MACE-MPA-0 (machine-learned potential) predicts that B2O6ZnZr (space group R-3, No. 148) has an atomic volume of 10.3 A^3/atom.
GGA-PBE gives Al4TiW (space group Amm2, No. 38) an atomic volume of 15.5 A^3/atom.
PET-OMat-S (machine-learned potential) gives Cr2K3NaO8 (space group P-3m1, No. 164) (under an applied pressure of 1.5 GPa) an atomic volume of 15.9 A^3/atom. Experiment gives Cr2K3NaO8 (P-3m1) at ambient pressure a volume of 15.96 Å³/atom (diffraction).
LDA gives fcc indium metal an atomic volume of 24.4 A^3/atom. Measurements on In (I4/mmm) find a volume of 25.49 Å³/atom (diffraction).
LDA gives niobium(IV) bromide (space group C2/m, No. 12) (biaxially strained by +4.5% in the (100) plane) an atomic volume of 27.1 A^3/atom. As measured, unstrained NbBr4 (C2/m) has a volume of 28.93 Å³/atom (298 K, diffraction).
RPBE gives fcc copper an atomic volume of 12.5 A^3/atom. As measured, it has a volume of 11.81 Å³/atom (diffraction).
GGA-PBEsol predicts that Al2Ga3InN6 (space group Cm, No. 8) has an atomic volume of 11.7 A^3/atom.
SevenNet-0 (machine-learned potential) predicts that In2Ir (space group Fddd, No. 70) (biaxially strained by -1.6% in the (010) plane) has an atomic volume of 20.4 A^3/atom.
PBE+U predicts that Na2NiVO4 (space group Imma) has an atomic volume of 10.6 A^3/atom.
GGA-PBE gives CdHgTe2 (space group P3m1, No. 156) an atomic volume of 36.4 A^3/atom.
LDA predicts that MoNb (space group Cmmm, No. 65) (biaxially strained by +3% in the (100) plane) has an atomic volume of 16.5 A^3/atom.
GGA-PBEsol predicts that BaFe2S4 (space group P6322) (-1% uniaxial strain along [11-20]) has an atomic volume of 24.5 A^3/atom.
r²SCAN predicts that CuPt-ordered GaInSb2 (biaxially strained by +1.5% in the (0001) plane) has an atomic volume of 32.8 A^3/atom.
r²SCAN predicts that Ag12SbSn3 (space group Pmm2, No. 25) has an atomic volume of 19.0 A^3/atom.
EAM (force field) predicts that Al4Cu3Ni5 (space group P3m1, No. 156) (under an applied pressure of 10 GPa) has an atomic volume of 11.9 A^3/atom.
LDA gives Mn2Co4GeSb (space group R-3m) (-3% biaxial strain in the (0001) plane) an atomic volume of 11.4 A^3/atom.
GGA-PBE predicts that zinc silicon nitride (space group P-6m2, No. 187) has an atomic volume of 10.3 A^3/atom.
PBE+D3(BJ) predicts that HfS3Se5Sn3 (space group Pm, No. 6) (biaxially strained by -0.75% in the (001) plane) has an atomic volume of 24.2 A^3/atom.
GGA-PBE gives cobaltosic oxide (space group Fd-3m, No. 227) (biaxially strained by -3% in the (001) plane) an atomic volume of 9.2 A^3/atom. In the lab, unstrained Co3O4 (Fd-3m) shows a volume of 9.43 Å³/atom (296 K, diffraction).
r²SCAN predicts that SeTeZn2 (space group R3m, No. 160) has an atomic volume of 25.6 A^3/atom.
EAM (force field) gives AgFe3Ni2Pt6 (space group C2/m, No. 12) (biaxially strained by +2.4% in the (010) plane) an atomic volume of 13.6 A^3/atom.
rev-vdW-DF2 predicts that SnMoS4 (space group P3m1) has an atomic volume of 20.4 A^3/atom.
GGA-PBEsol predicts that Na2NiCl4 (space group I41/amd) (no spin) has an atomic volume of 20.6 A^3/atom.
r²SCAN predicts that Mo3N4Zr (space group P2/m, No. 10) has an atomic volume of 10.5 A^3/atom.
GGA-PBEsol predicts that AgF4Na2 (space group Cmmm, No. 65) has an atomic volume of 15.4 A^3/atom.
GGA-PBE predicts that delafossite AlAuO2 (space group R-3m, No. 166) has an atomic volume of 11.3 A^3/atom.
MACE-MPA-0 (machine-learned potential) gives C11b niobium disilicide an atomic volume of 14.7 A^3/atom. Experimentally, NbSi2 (P6222) has a volume of 14.60 Å³/atom (diffraction).
LDA predicts that AlAsGaSb (space group Pmm2, No. 25) (biaxially strained by -3% in the (001) plane) has an atomic volume of 24.3 A^3/atom.
GGA-PBE gives ScInGa2S6 (space group P-3m1) an atomic volume of 21.5 A^3/atom.
GFN1-xTB (tight binding) predicts that Mo2SSe7W2 (space group Pm, No. 6) (remark: doubtful: it relaxed to a cell whose proportions differ from the given one's by over 8%) has an atomic volume of 19.1 A^3/atom.
GGA-PBEsol predicts that Cd7S2Se5 (space group R-3m, No. 166) has an atomic volume of 21.8 A^3/atom.
r²SCAN gives InS6Sr2V (space group Pmm2, No. 25) (under an applied pressure of 4 GPa) an atomic volume of 23.1 A^3/atom.